DFT results

Compound & Symmetry & Case & Method & Remark & Result & lab value \\
\hline
S1 Sb2 Se1 Te1 & R3m & -1.5% (0001) biaxial strain & r²SCAN+rVV10 & - & strain energy 3.972 meV/atom; ⟨σ∥⟩ (tension positive) -1.521 GPa & - \\
S8 Ta1 W3 & Cm & - & GFN1-xTB (tight binding) & - & average volume per atom 17 Å³/atom & - \\
Cu1 O8 S2 Y1 & Amm2 & - & MACE-MPA-0 (machine-learned potential) & doubtful: it relaxed to a cell whose proportions differ from the given one's by over 8% & average volume per atom 15 Å³/atom & - \\
O6 Ti1 Y3 & P-62m & -1% (0001) biaxial strain & r²SCAN+rVV10 & - & electronic density of states near the Fermi level (within about 0.2 eV) 0.412 states/eV per atom; near-EF spin polarization 83.99 %; maximum site-projected spin moment 0.682 μB & - \\
Br1 Cs2 I1 & P4/mmm & - & SCAN & - & average volume per atom 44 Å³/atom & - \\
Mo1 N2 Ru1 & Pnnm & - & PET-MAD-S 1.6 (machine-learned potential) & - & average volume per atom 10 Å³/atom & - \\
Ca1 O2 Zn1 & R-3m & at 12 GPa & PBEsol & - & lattice parameter along the a axis 3.153 Å; c-axis lattice parameter 14.82 Å; mass density 5.369 g cm⁻³; nearest-neighbor distance averaged over all atoms 2.171 Å; average distance from the Ca site to its 6 nearest neighbors 2.263 Å & - \\
Ag1 Au1 Pb2 & Fm-3m & - & PBE & without LO-TO splitting & highest-frequency Γ mode without LO–TO splitting 68 1/cm & - \\
orthorhombic nickel monosilicide & Pnma & - & PBE & - & electronic density of states near the Fermi level (within about 0.2 eV) 0.256 states/eV per atom; E − E(P213) -96.63 meV/atom & - \\
Ag2 Cl5 Cs3 & P4/mmm & - & PBE & - & average volume per atom 29 Å³/atom & - \\
low quartz (silica) & - & -1% (0001) biaxial strain & PBEsol & - & strain energy 0.995 meV/atom; ⟨σ∥⟩ (tension positive) -0.833 GPa & - \\
CuInS2 (copper indium sulfide) & P3m1 & - & PBE & - & ΔHf -0.4 eV per atom & CuInS2 (I-42d): formation enthalpy = -221.7 kJ/mol, or -0.5744 eV/atom \\